Calculated properties

At the DD-r2SCANH level, HgGaAlSe3Te in P1 shows a computed band gap E_g of 2.13 eV.

At the LDA level, Au₃Zr in Pmmn, No. 59 (+3% equibiaxial strain in (010)) shows a computed band gap E_g of 0.00 eV.

According to HSE06, Cr₂Nb₂RuN₅ in Imm2, No. 44 has a computed band gap E_g of 0.00 eV.

At the rev-vdW-DF2 level, Pt₃V₂S₄Se₆ in P3m1, No. 156 (+1.5% equibiaxial strain in (0001)) shows a computed band gap E_g of 0.00 eV.

At the HSE12s level, Sb4Ta2O11 in P-1 shows a computed band gap E_g of 3.81 eV.

According to PBEsol, AuYSi in P6₃/mmc, No. 194 (in the YCuSi lattice) has a computed band gap E_g of 0.00 eV.

At the HSE06 level, Zn₄CoMn₅ in P4/mmm, No. 123 shows a computed band gap E_g of 0.00 eV.

According to PBEsol, Pd₂Pt₃Fe₂ in C2/m, No. 12 has a computed band gap E_g of 0.00 eV.

According to r2SCAN+D3(BJ)-ATM, C14H4S12 in P-1 (-1.2% biaxial strain in the (010) plane) has a computed band gap E_g of 1.16 eV.

According to HSE06, ZrHfGe₂As₂ in P4mm, No. 99 has a computed band gap E_g of 0.00 eV.

At the HSE06 level, Ge3Cl2Br4 in P-3m1 (+3.6% biaxial strain in the (0001) plane) shows a computed band gap E_g of 2.93 eV.

According to r2SCAN+D3(BJ), SnTeS₄ in P1̄, No. 2 (+0.5% equibiaxial strain in (100)) has a computed band gap E_g of 1.08 eV.

According to r2SCAN, Al₂Ga₃In₂N₇ in R3m, No. 160 has a computed band gap E_g of 0.92 eV.

According to HSEsol, Bi₂SnSe₂Te₂ in I4̄m2, No. 119 has a computed band gap E_g of 0.00 eV.

According to PBEsol+DMFT, Pt₄NbSe₁₀ in C2/m, No. 12 has a computed band gap E_g of 0.00 eV.

According to OFR2, sulfur (S) in P3₂21, No. 154 (P = 1.5 GPa) has a computed band gap E_g of 2.16 eV. Experiment gives S (Fddd) at ambient pressure a band gap of 2.5 eV.

According to TPSS, TiSi2-type Al₂Ru (+3.6% uniaxial strain parallel to [010]) (remark: doubtful: the gap is so narrow that the bands may be crossed or inverted) has a computed band gap E_g of 0.10 eV. In the lab, unstrained Al2Ru (Fddd) shows a band gap of 0.3 eV (polycrystal, 95% dense, Arrhenius fit of resistivity above 500 K).

According to r2SCAN, Y3In3Si in Imm2 has a computed band gap E_g of 0.00 eV.

At the r2SCAN level, Al₅Rh₄Nb in P4/mmm, No. 123 shows a computed band gap E_g of 0.00 eV.

At the r2SCAN level, iron disilicide (FeSi₂) in Cmce, No. 64 shows a computed band gap E_g of 0.95 eV. Experimentally, it has a band gap of 0.86 eV (β, 77 K, indirect, optical measurements).

At the HSE12s level, Rh₂UGe₂ in I4/mmm, No. 139 (+0.8% uniaxial strain parallel to [100]) shows a computed band gap E_g of 0.00 eV. Measurements on unstrained Rh2UGe2 (phase not stated) find a band gap of 0 eV (a metal, no gap).

According to B3LYP, K3NaAu2As2 in Pm (at 2 GPa) has a computed band gap E_g of 1.82 eV.

According to HSE06+D3(BJ), In₂B₃N₄As in Imm2, No. 44 has a computed band gap E_g of 0.00 eV.

According to HSE06, barium zincate (BaZnO₂) in P3₁21, No. 152 has a computed band gap E_g of 3.98 eV.

According to rSCAN, TiCdCl₆ in R3̄, No. 148 has a computed band gap E_g of 2.17 eV.

According to AK13, C₇H₆N₄S₃ in P1̄, No. 2 has a computed band gap E_g of 2.29 eV.

According to PBEsol+DMFT, YFeC2 in Amm2 has a computed band gap E_g of 0.00 eV.

At the GW (G0W0 from HSE06) level, AlY₃La₄O₁₂ in P1̄, No. 2 shows a computed band gap E_g of 6.70 eV.

At the optPBE-vdW level, Mo₃GeSi₅ in I4mm, No. 107 (+1% equibiaxial strain in (110)) shows a computed band gap E_g of 0.00 eV.

At the r2SCAN level, CrCa₅Se₆ in C2/m, No. 12 shows a computed band gap E_g of 0.30 eV.

According to RS-DDH, strontium aluminum tantalate (Sr₂AlTaO₆) in P4/mmm, No. 123 (initialized in form 2 of P4/mmm) has a computed band gap E_g of 2.97 eV.

According to HSE06, Au₃SiTe₄ in I4̄2m, No. 121 has a computed band gap E_g of 0.00 eV.